Simulation summary

MgAg₂TiS₄(100) surface (No. 82), thickness t = 14.1 Å by LDA (remark: doubtful: it includes the strain energy of another functional's geometry) => surface formation energy 0.64 J m⁻²
CdI2-type CaI2 (P-3m1), sheet, 1 layer by HSE06+D3 => ionization potential 7.43 eV
Rb₂OsO₄(101) surface (No. 121), thickness t = 15.2 Å by HSE06 => electron affinity χ 2.17 eV
L10 FePt by PBEsol => DOS near EF (about ±0.4 eV) 0.778 states/eV per atom, spin polarisation near the Fermi level -27.76 %, maximum local spin moment 2.904 μ_B [experiment: ordered moment = 2.8 μB (for Fe, by neutron diffraction, on a bulk sample)]
Ta₆Mo, film with its surfaces parallel to the (101̄1) planes, ~8 Å thick ({653} of the parent cubic lattice) by vdW-DF2 => calculated band-gap energy 0.00 eV
Ni₇Ag₂ (No. 162), neutral v_{Ni} defect (next to 6 Ag and 6 Ni), Ni-rich limit, 27-atom supercell by LDA (remark: doubtful: it includes the strain energy of another functional's geometry) => energy of formation 1.03 eV
Hf₂ZnN (No. 166) by PBEsol => E_form -1.04 eV atom⁻¹
HfTiGe₄(010) surface (No. 38), thickness t = 3.7 Å by PBEsol => calculated band-gap energy 0.00 eV
KIO₂F₂(100) surface (No. 29), thickness t = 4.1 Å by PBEsol => calculated band-gap energy 4.05 eV
InSiTe₃, neutral v_{In} defect in a sheet, 30-atom supercell by HSEsol (remark: doubtful: the run may have ended in a false, metastable or unconverged electronic or spin state) => calculated largest Eg near the Fermi energy 0.852 eV, total spin magnetic moment of the cell 1 μ_B, maximum local spin moment 0.105 μ_B
LuSn₂, film with its surfaces parallel to the (001) planes, approx. thickness 8 Å, Y instead of the outermost Lu by HSE06 => WF 3.83 eV
Mg₂Eu, film with its surfaces parallel to the (101̄0) planes, approx. thickness 11 Å, Ca instead of the outermost Eu by HSE06 => DOS near EF (about ±0.2 eV) 0.654 states/eV per atom, spin polarisation near the Fermi level 6.51 %, maximum local spin moment 7.146 μ_B
Nb₅Ru₆Pd (No. 71) by PET-OMat-S (machine-learned potential) => average volume per atom 15.9 Å^3/atom
CaAu₇ (No. 225), neutral v_{Au} defect (next to 10 Au and 2 Ca), 32-atom supercell by PBEsol => DOS near EF (about ±0.4 eV) 0.338 states/eV per atom
ZrAuCu₄ (No. 216), neutral Cu_{Au} defect, 24-atom supercell by r2SCAN => mean outward relaxation of the nearest neighbours around the defect -0.022 Å, maximum atomic displacement in the host lattice 0.025 Å
CdZn5S6 (Cm), neutral Zn vacancy (site 4 of 5), 24-atom cell, from the pure elements by PBEsol+D3(BJ) (remark: doubtful: it includes the strain energy of another functional's geometry) => energy of formation 4.28 eV
Rb₂NiBr₄Cl₂ (No. 139), neutral Rbᵢ defect, 36-atom supercell by r2SCAN => maximum atomic displacement in the host lattice 1.252 Å
SrHOI (C2/m), neutral Sr vacancy, 32-atom cell by HSE03 (remark: doubtful: the moment doesn't fit the electron count, so bands are partly filled on this k-mesh) => calculated largest Eg near the Fermi energy 4.191 eV, calculated ε(lowest unoccupied) − ε(highest occupied) 0.000 eV, total spin magnetic moment of the cell 1 μ_B, maximum local spin moment 0.564 μ_B
Ba2Pt3ZnSi4 (P-4m2), neutral Si interstitial, 30-atom cell by r2SCAN+D3(BJ)-ATM => DOS near EF (about ±0.4 eV) 0.389 states/eV per atom
BaAuAgGe₂ (No. 119), neutral Auᵢ defect, 25 atoms per supercell, pure elements as reference by PBEsol => energy of formation 1.72 eV
HfSTe (No. 10), two-dimensional (2D) nanosheet, N = 2 layers by r2SCAN+D3(BJ) => average nearest-neighbor distance 2.651 Å, geometric thickness (center to center of the outermost atoms) 10.27 Å, average layer spacing d_avg 6.518 Å
Mg3Y3CuZnGa (P3), neutral Mg vacancy, 27-atom cell, from the pure elements by PBEsol => energy of formation 1.77 eV
Na₅InO₄(001) surface (No. 59), thickness t = 10.9 Å by HSE06 => electron affinity χ 2.77 eV
RuCoNi(100) surface (No. 107), thickness t = 10.2 Å by LDA => DOS near EF (about ±0.2 eV) 1.726 states/eV per atom, spin polarisation near the Fermi level -11.38 %, maximum local spin moment 1.751 μ_B